Simulation summary

Experimentally, bulk MgSe (zincblende, F-43m) has a band gap of 4.0 eV. At the SCAN level, the (001) surface of rock-salt MgSe (Fm-3m) (13.6 Å film) shows a calculated smallest direct gap of 2.820 eV.
According to DFT-PBE, MgZn4S4Se (R3m) has a mean electron mass of 0.17 electron masses.
At the DFT-PBE level, a sheet of Mo2Se3Te shows a mean electron mass of 0.57 electron masses.
According to SevenNet-0 (machine-learned potential), Al on the Cd site in HCdOCl (P63mc, #186) (on 1 of 8 sublattice sites) has a substitution energy of -2.7 eV.
According to MACE-MPA-0 (machine-learned potential), Na3AgO2 (R-3c, #167) has an elastic constant C11 of 53.22 GPa, an elastic constant C12 of 23.07 GPa, an elastic constant C13 of 26.24 GPa, an elastic constant C33 of 133.1 GPa, an elastic constant C44 of 5.97 GPa and a highest zone-centre vibration of the computed cell of 549.5 cm⁻¹.
According to PBE+D3(BJ), the (010) surface plane of ordered HgSe0.2Te0.8 (Cm, #8) (film thickness 9.1 Å) has an ionization potential of 4.7 eV.
At the DFT-PBEsol level, a neutral Se vacancy in KFeSe2 (C2, #5) (32-atom host supercell) shows a net spin moment of the cell of 0.000 μB and a largest spin moment on one atom of 2.673 μB.
According to DFT-PBE, the (001) surface plane of ordered Hf0.5Ti0.5O2 (C2/m, #12) (film thickness 21.6 Å) (remark: doubtful: it includes the strain energy of another functional's geometry) has a surface energy of 1.5 J/m².
At the DFT-PBE level, a sheet of TiCrBr5Cl shows a net moment of 0.5 μB per atom.
At the DFT-PBEsol level, the (100) surface plane of ordered KCl0.6Br0.4 (Immm, #71) (film thickness 9.0 Å) shows an electron affinity of 1.5 eV.
At the DFT-PBE level, Re3MoSb2S4 (Pm, #6) shows a density of 9.070 g/cm³, a mean distance to the nearest neighbour of 2.431 Å, a lattice constant a of 6.432 Å, a lattice constant b of 3.157 Å, a lattice constant c of 9.521 Å and a β of the conventional cell of 103.6 °.
At the PET-OMAD-S (machine-learned potential) level, the (001) surface of HfO2 (Pbca) (10.2 Å film) shows a surface energy of 1.7 J/m².
At the HSE06@PBE level, the (110) surface plane of NbNO (I41md, #109) (film thickness 7.0 Å) shows an electron affinity of 3.8 eV.
At the DFT (LDA) level, a neutral Zn-on-Pd antisite defect (site 2 of 2) in ordered Pd3Zn0.5Hg0.5 (P-6m2, #187) (24-atom host supercell) (remark: doubtful) shows a density of states within about 0.4 eV of the Fermi level of 0.705 states/eV per atom.
At the DFT (LDA) level, the (11-20) surface plane of ordered AlP0.8As0.2 (R3m, #160) (film thickness 5.8 Å) shows an ionization potential of 5.7 eV.
When Au (fcc, Fm-3m) is measured, the bulk modulus is 173.2 GPa (293 K). At the DFT-PBE level, bcc Au shows a bulk modulus of 140 GPa.
According to DFT-PBE, B2SbP (P-4m2) has a calculated band gap of 0.6 eV.
At the DFT-r2SCAN level, a sheet of ordered Mo0.5W0.5Se1.5Te0.5 shows a mean electron mass of 0.44 electron masses.
In the lab, GeO2 (P3121) shows a volume of 13.54 Å³/atom (298 K, diffraction). At the PET-OMAD-S (machine-learned potential) level, α-quartz GeO2 shows a volume of 14 Å³ per atom.
According to PET-OMAD-S (machine-learned potential), the (110) surface plane of chalcopyrite CuGaSe2 (film thickness 8.0 Å) has a surface energy of 0.4 J/m².
According to revPBE, the (111) surface of bcc Fe (Im-3m) (4.9 Å film) has a density of states within about 0.2 eV of the Fermi level of 1.246 states/eV per atom, a spin polarisation near the Fermi level of -20.63 % and a largest spin moment on one atom of 2.807 μB.
According to DFT-PBEsol, the (010) surface plane of PtPdSi2 (P21/m, #11) (film thickness 5.3 Å) has a work function of 4.8 eV.
According to MACE-MPA-0+D3(BJ) (machine-learned potential), KNa5Sb2O8 (P2) has a shear modulus (Hill average) of 38.71 GPa, a Young's modulus (Hill average) of 98.31 GPa, a highest zone-centre vibration of the computed cell of 654.7 cm⁻¹, an energy of mixing from K3SbO4 and Na3SbO4 in the P2/c structure of 3.089 meV/atom, a Poisson's ratio (Hill average) of 0.270 and a longitudinal speed of sound in a polycrystal of 5.386 km/s.
According to DFT-PBE, the (11-20) surface of AgIn (P-6m2) (9.5 Å film) (remark: doubtful) has a density of states within about 0.2 eV of the Fermi level of 0.344 states/eV per atom.
According to HSE06@PBE, the (100) surface plane of ordered Sn0.5Si0.5O2 (Pmn21, #31) (film thickness 7.4 Å) has a calculated band gap of 2.2 eV.
At the DFT-PBEsol level, the (001) surface plane of Ta2MoSi6 (C222, #21) (film thickness 13.1 Å) shows a surface energy of 2.5 J/m².
At the DFT-PBE level, the (100) surface of PtPdSi (I-4m2) (6.1 Å film) shows a work function of 4.9 eV.
According to SevenNet-l3i5 (machine-learned potential), ordered Sn0.25Si0.25Ge0.5 (Pmm2, #25) has a volume of 25 Å³ per atom.
At the DFT-PBE level, Cl on the O site (site 3 of 3) in ordered Ge0.25Sn0.75O2 (Immm, #71) (on 1 of 16 sublattice sites) shows a calculated gap between filled and empty levels of 0.000 eV.
According to optB88-vdW, a sheet of α-GeS (4-layer slab) has a cleavage energy of 0.6 J/m².
According to DFT-r2SCAN, ordered Ba0.5Sr0.5Zr0.5Ti0.5O3 (F-43m, #216) (remark: doubtful: two programs disagree under PBEsol) has a static permittivity of 147.
According to DFT-PBEsol, a neutral Ti-on-Sr antisite defect in cubic SrTiO3 (40-atom host supercell) has a mean outward shift of the defect site's first shell of neighbours of -0.056 Å and a largest shift of a host atom of 0.056 Å.